First-principles data

Crystal	Symmetry	System	experimental value	Method	Remark	Result
ordered Al0.8Ga0.2N	Immm, no. 71	under biaxial strain of -3.6% in the (001) plane	-	r2SCAN meta-GGA	-	static relative permittivity 18.0
Li4RaSb2	R-3m, no. 166	under biaxial strain of +1% in the (0001) plane	-	HSE06 hybrid DFT	without LO-TO splitting	maximum zone-center phonon frequency (no LO-TO splitting) 347 cm⁻¹
Nb3Pt2Ti3	Pmm2, no. 25	-	-	HSE06 hybrid DFT	-	theoretical electronic band gap 0.00 eV
rubidium tellurate	I-42m, no. 121	-	-	r2SCAN meta-GGA	-	static relative permittivity 4.1
YPtSb	F-43m	-	band gap 0.16 eV (high-temperature resistivity)	DFT (PBEsol)	-	theoretical electronic band gap 0.36 eV
C3MoN3Ti5	P3m1, no. 156	-	-	SG4	-	E_form -1.22 eV per atom
Ca2BiSbO6	C2/m	-	-	Hartree-Fock+SOC	-	volume per atom 14.0 Å^3/atom
LuAsO4	P4/nbm	-	-	ωB97X	-	theoretical minimum vertical band gap 10.56 eV
AsNi5Si	P4/mmm, no. 123	+1% [001] uniaxial strain, lateral dimensions fixed	-	r2SCAN meta-GGA	-	lowest zone-center optical phonon frequency (negative if imaginary) 145.5 cm⁻¹
Be2MgSb2	P-3m1, no. 164	-	-	DFT (PBEsol)	-	DOS near EF (about ±0.2 eV) 0.090 states/eV per atom
AgGaY4	P4/mmm, no. 123	-	-	HSE06 hybrid DFT	doubtful: it includes the strain energy of another functional's geometry	E_form -0.32 eV per atom
ordered Na0.5Li0.5BeAs	P-3m1, no. 164	-	-	MACE-MPA-0 (machine-learned potential)	without LO-TO splitting	maximum zone-center phonon frequency (no LO-TO splitting) 543 cm⁻¹